Simulation summary

| Crystal | Symmetry | System | Theory | Volume [Å³/atom] | experimental value |
|---|---|---|---|---|---|
| Cd2Mn2SSe3 | P1 | - | DFT (PBEsol) | 24.8 | - |
| Ru3Cu2 | R-3m | - | DFT (PBEsol) | 12.8 | - |
| La4IrO7 | C2/m | -1.5% uniaxial strain along [010] | DFT (PBEsol) | 15.0 | - |
| MgTiAg4 | Cmmm | - | r2SCAN meta-GGA | 17.1 | - |
| La4GeSi3 | Pmm2 | +1.5% biaxial strain in the (001) plane | PET-MAD-S 1.6 (machine-learned potential) | 26.3 | - |
| Ca4PbBi2O2 | Pmm2 | - | AM05 | 24.7 | - |
| KAgO2 | C2/m | - | vdW-DF2 | 17.9 | - |
| Au2AgCu2Zn2 | C2/m | - | r2SCAN meta-GGA | 14.7 | - |
| Al3N2As | Cmc21 | +1.5% biaxial strain in the (001) plane | HSE06 hybrid DFT | 13.6 | - |
| cubic perovskite SrSiO3 | - | - | DFT-LDA | 9.6 | SrSiO3 (C2/c): volume = 14.87 Å³/atom (293 K, diffraction) |
| MgGeO3 | P21/m | - | HSE06+D3 | 12.1 | MgGeO3 (C2/c): volume = 10.88 Å³/atom (293 K, diffraction) |
| Pd8HgGe2 | C2/m | - | DFT (PBEsol) | 15.2 | - |